Simulation summary

formula  symmetry  system  functional  remark  result  lab value
orthorhombic TiZrSi2  Pmc21, No. 26  (010) surface plane, 10.3 Å slab  DFT-LDA  -  work function 3.63 eV  -
chalcopyrite ZnSnAs2  I-42d  (110) surface, 4.1 Å film  optB88-vdW  -  electron affinity 4.20 eV  -
tetragonal SrBaSi4  I-4m2, No. 119  -  PET-OMAD-S (machine-learned potential)  -  shear modulus (Hill average) 32.06 GPa; Young's modulus (Hill average) 79.41 GPa; elastic constant C11 73.25 GPa; elastic constant C12 39.17 GPa; elastic constant C13 25.44 GPa; elastic constant C33 137.6 GPa  -
trigonal ZrSSe  P-3m1, No. 164  free-standing 2D crystal, thickness 1 layer  DFT-LDA  -  calculated band gap 0.50 eV  ZrSSe (P-3m1): band gap 1.46 eV (single crystal, n-type, approximate)
tetragonal molybdenum(IV) oxide  -  neutral V_O defect, periodic cell with 24 atoms  DFT (PBE)  doubtful  density of states within about 0.4 eV of the Fermi level 0.478 states/eV per atom; spin polarisation near the Fermi level 18.30 %; net spin moment of the cell 7.066 μB; largest spin moment on one atom 1.674 μB  -
trigonal Al2PAs  P3m1, No. 156  Te_As defect, 1 in every 9 substituted  DFT (PBE)  -  lattice constant a 4.006 Å; lattice constant c 6.482 Å; mean distance from the doped site to its 4 nearest neighbours 2.688 Å; change in volume per atom 1.397 %  -
beta-Si3N4  P63/m  (0001) surface, 4.4 Å film  r2SCAN meta-GGA  -  ionization energy 6.00 eV  -
RbNa3F4  Pm-3m  -  DFT (PBEsol)  -  volume 15.9 Å³/atom  -
HfZrTi2O8  Imm2  (010) surface, 10.1 Å film  DFT (PBE)  -  surface energy 0.76 J/m2  -
HfTiS4  Cmmm  V substituting for Hf, 1 in 4  r2SCAN meta-GGA  -  lattice constant a 8.363 Å; lattice constant b 8.389 Å; lattice constant c 3.506 Å; mean distance from the doped site to its 6 nearest neighbours 2.385 Å; change in volume per atom -2.856 %  -
trigonal AlGaSc2N4  P3m1, No. 156  (11-20) surface plane, 8.3 Å slab  DFT (PBE)  -  calculated band gap 2.21 eV  -
orthorhombic NiTiGe2  Pmn21, No. 31  (100) surface plane, 9.8 Å slab  PET-OMat-S (machine-learned potential)  -  surface energy 1.10 J/m2  -
trigonal niobium hemicarbide  P-3m1, No. 164  B_C defect, 1 in every 9 substituted  DFT (PBE)  -  lattice constant a 3.139 Å; lattice constant c 4.995 Å; mean distance from the doped site to its 6 nearest neighbours 2.235 Å; change in volume per atom 0.500 %  -
monoclinic W2SSe3  P2/m, No. 10  -  PET-MAD-S 1.6+D3(BJ) (machine-learned potential)  -  volume 20.1 Å³/atom  -
MoWS3Se  P3m1  Bi substituting for Se (next to 3 Mo), 1 in 6  PBE+D3(BJ)  doubtful  net spin moment of the cell 0.473 μB; largest spin moment on one atom 0.072 μB  -
orthorhombic Zn2BeS2Te  Imm2, No. 44  (010) surface plane, 7.8 Å slab  r2SCAN meta-GGA  -  surface energy 0.46 J/m2  -
Pb2SSe  R-3m  neutral Pb vacancy, 28-atom cell, from the pure elements  WC  doubtful: it includes the strain energy of another functional's geometry  formation energy 1.77 eV  -
trigonal Al3P2As  P3m1, No. 156  (11-20) surface plane, 3.9 Å slab  AM05  -  ionization energy 5.71 eV  -
zinc-blende gallium monoarsenide  F-43m, No. 216  (110) surface plane, 10.0 Å slab  HSE06@PBE  -  calculated band gap 1.31 eV  bulk GaAs (zincblende, F-43m): band gap 1.42 eV (297 K, earlier measurement quoted from literature)
hexagonal Zr3Hf  P-6m2, No. 187  (11-20) surface plane, 7.9 Å slab  RPBE  -  work function 2.97 eV  -
SnSO4  Pnma  sheet, 1 layer  rev-vdW-DF2  -  cleavage energy 0.64 J/m2  -
monoclinic SnHfSe2Te2  Pm, No. 6  free-standing 2D crystal, thickness 1 layer  r²SCAN+D3(BJ)  -  cleavage energy 0.29 J/m2  -
rock-salt columbium carbide  Fm-3m, No. 225  (001) surface plane, 6.7 Å slab  DFT (PBE)  -  surface energy 1.43 J/m2  NbC (Fm-3m): mean surface energy 2.35 J/m²
PtTe2  P-3m1  neutral Te vacancy, 27-atom cell  DFT (PBE)  -  density of states within about 0.4 eV of the Fermi level 0.411 states/eV per atom  -